First-principles data

At the HSE06 level, lead-site palladium in β-PbO (substituted fraction x = 1/16) shows a calculated widest band gap in the vicinity of the Fermi level of 2.586 eV and a calculated energy of the lowest unoccupied state relative to the highest occupied state of 2.586 eV. Measurements on undoped PbO (massicot (β), Pbcm) find a band gap of 2.8 eV (approximate value).

At the HSE06 level, GdAlO3 perovskite (space group Pnma) shows a calculated widest band gap in the vicinity of the Fermi level of 6.657 eV, a calculated energy of the lowest unoccupied state relative to the highest occupied state of 6.657 eV and a largest atomic spin magnetic moment of 6.938 μ_B. Experimentally, it has an optical gap of 7.08 eV (host exciton energy) and an ordered moment of 6.1 μB (for Gd, below 0.83 of the Néel temperature, neutron diffraction).

At the LDA level, calcium-site antimony in sodalite-type Ca₄Al₆O₁₃ (substituted fraction x = 1/8) shows a calculated widest band gap in the vicinity of the Fermi level of 2.405 eV and a calculated energy of the lowest unoccupied state relative to the highest occupied state of 0.000 eV.

At the HSE06 level, silver-site magnesium in monoclinic Ag₂MnF₅ (space group C2/c) (substituted fraction x = 1/8) shows a calculated widest band gap in the vicinity of the Fermi level of 2.765 eV, a calculated energy of the lowest unoccupied state relative to the highest occupied state of 2.765 eV, a net spin magnetization integrated over the cell of 1 μ_B and a largest atomic spin magnetic moment of 4.432 μ_B.

At the mBJ level, a neutral vacancy on the selenium sublattice in rhombohedral AgAlSe₂ (space group R3̄m) (28-atom simulation cell) shows a calculated widest band gap in the vicinity of the Fermi level of 0.953 eV and a calculated energy of the lowest unoccupied state relative to the highest occupied state of 0.953 eV. Experimentally, undoped AgAlSe2 (I-42d) has a band gap of 2.7 eV (powder, diffuse reflectance).

According to HSE06+D3(BJ), hexagonal CdIn₇Se₈ (space group P6̄m2) (pair in the close arrangement) has a calculated widest band gap in the vicinity of the Fermi level of 1.123 eV and a calculated energy of the lowest unoccupied state relative to the highest occupied state of 1.123 eV.

According to HISS, monoclinic Y₂MnNiO₆ (space group C2/m) has a calculated widest band gap in the vicinity of the Fermi level of 3.261 eV, a calculated energy of the lowest unoccupied state relative to the highest occupied state of 3.261 eV and a largest atomic spin magnetic moment of 2.873 μ_B. Measurements on Y2MnNiO6 (P21/c) find an ordered moment of 3.12 μB (for Mn, 10 K, neutron powder diffraction). Measurements on Y2MnNiO6 (monoclinic B-site ordered double perovskite, P21/c) find a band gap of 1.68 eV (ceramic, UV-visible absorption).

At the LDA level, tin-site germanium in orthorhombic SnSiO₄ (space group Cmmm) (substituted fraction x = 1/4) shows a calculated widest band gap in the vicinity of the Fermi level of 2.493 eV and a calculated energy of the lowest unoccupied state relative to the highest occupied state of 2.493 eV.

According to HSE06, a neutral vacancy on the selenium sublattice (site 1 of 3) in monoclinic Cd₄Zn₂S₃Se₃ (space group Cm) (36-atom simulation cell) has a calculated widest band gap in the vicinity of the Fermi level of 2.524 eV and a calculated energy of the lowest unoccupied state relative to the highest occupied state of 2.524 eV.

At the HSE06 level, cubic Fr₂CoF₆ (space group Fm3̄m) (remark: doubtful: the cells may be in different spin or electronic states, so their differences needn't come from the stated change) shows a calculated widest band gap in the vicinity of the Fermi level of 1.998 eV, a calculated energy of the lowest unoccupied state relative to the highest occupied state of 1.998 eV and a largest atomic spin magnetic moment of 0.968 μ_B.

According to HSE06, oxygen-site arsenic (next to 1 Co) in orthorhombic Sr₄TiCoO₈ (space group Cmmm) (substituted fraction x = 1/16) has a calculated widest band gap in the vicinity of the Fermi level of 1.875 eV, a calculated energy of the lowest unoccupied state relative to the highest occupied state of 1.875 eV, a net spin magnetization integrated over the cell of 5 μ_B and a largest atomic spin magnetic moment of 3.036 μ_B.

At the HSE12+SOC level, monoclinic Hf₄Sn₄Ge₈SO₃₁ (space group Cm) shows a calculated widest band gap in the vicinity of the Fermi level of 3.018 eV and a calculated energy of the lowest unoccupied state relative to the highest occupied state of 3.018 eV.